With PBEsol, we obtain for Ti₂N₂S in Cmc2₁ (-1% uniaxial strain along [001]) a volume of 18 Å³/atom.

With LDA, we obtain for oxygen (O) in I4/mmm a volume of 10 Å³/atom.

Calculations on InAl₃N₂Sb₂ in Cmm2 with PBEsol yield a volume of 19 Å³/atom.

Calculations on Bi₂RuTiO₆ in C2/m (at 16 GPa) with r2SCAN yield a density of states within about 0.2 eV of the Fermi level of 0.296 states/eV per atom.

With PET-MAD-S 1.6+D3(BJ) (machine-learned potential), we obtain for CTe2 in Pbcn (at 2 GPa) a volume of 27 Å³/atom.

With SevenNet-0 (machine-learned potential), we obtain for OsRhPtNi in Pmmm a formation energy of 0.1 eV/atom.

Calculations on TiRhCuSn in F-43m with HISS yield a calculated smallest direct gap of 1.632 eV.

Calculations on CoIr5Si3 in I-4m2 with PBEsol yield a lowest optical phonon at the zone centre (negative if imaginary) of 66.29 cm⁻¹.

With PBEsol, we obtain for Ca₂CoCuO₄ in Cmmm a volume of 12 Å³/atom.

With PET-OMat-S (machine-learned potential), we obtain for Ca₃Ga₄Pb₂ in C2/m a bulk modulus of 38 GPa.

Calculations on CdNb2O6 in Pbcn with PBEsol yield a formation energy of -2.5 eV/atom.

With PBEsol, we obtain for MnAu₂Sn in Fm-3m (+1.5% uniaxial strain along [111]) a net magnetic moment of 1.0 μB/atom.

Calculations on Y₄GaInN₆ in C2/m with evGW0@r2SCAN yield a calculated band gap of 1.9 eV.

Calculations on hexagonal lithium peroxide in P6₃/mmc (started as P63/mmc) with PBEsol yield a calculated band gap of 2.1 eV. Experiment gives it an optical gap of 3.0 eV (powder, 295 K, UV/Vis diffuse reflectance).

Calculations on IrRuNi₄Al₆ in I4mm with PET-OMat-S (machine-learned potential) yield a lowest optical phonon at the zone centre (negative if imaginary) of 112.0 cm⁻¹.

Calculations on NbSn₂S₅Se in P3m1 (-0.75% uniaxial strain along [11-20]) with TM yield a density of states within about 0.2 eV of the Fermi level of 0.268 states/eV per atom.

With PET-MAD-S 1.6 (machine-learned potential), we obtain for CdZn₄S₃Se₂ in I-4m2 an elastic constant C44 of 34.37 GPa, a Poisson's ratio (Hill average) of 0.320, a longitudinal speed of sound in a polycrystal of 4.617 km/s, a transverse speed of sound in a polycrystal of 2.375 km/s and an elastic Debye temperature of 283.3 K.

With PBEsol, we obtain for CoNi₇B₄ in Cmm2 a net magnetic moment of 0.1 μB/atom.

Calculations on Hg₅Se₄Te in R3m (+3% biaxial strain in the (0001) plane, other dimensions held) with PET-MAD-S 1.6 (machine-learned potential) yield an energy relative to the unstrained cell of 16.41 meV/atom and a mean in-plane stress, positive in tension of 2.652 GPa.

With BEEF-vdW, we obtain for HfCoGe in Pnma (+1% uniaxial strain along [010]) a volume of 15 Å³/atom.

Calculations on HfTi2PtSe8 in P2/m (+3.6% shear strain between [100] and [010]) with LDA yield a density of states within about 0.4 eV of the Fermi level of 0.364 states/eV per atom.

With rev-vdW-DF2, we obtain for SeO₂Cl₂ in Fdd2 (remark: doubtful) a hole mass (harmonic mean over directions) of 3.226 m_e.

Calculations on Al₂ZrO₅ in Cmcm with HSE06 (remark: without LO-TO splitting) yield a highest zone-center phonon frequency of 862 cm-1.

With r2SCAN, we obtain for HfTi₂PdNi₃P₄ in Pm (-1% biaxial strain in the (001) plane) a density of states within about 0.4 eV of the Fermi level of 0.331 states/eV per atom, an energy relative to the unstrained cell of 2.663 meV/atom and a mean in-plane stress, positive in tension of -3.077 GPa.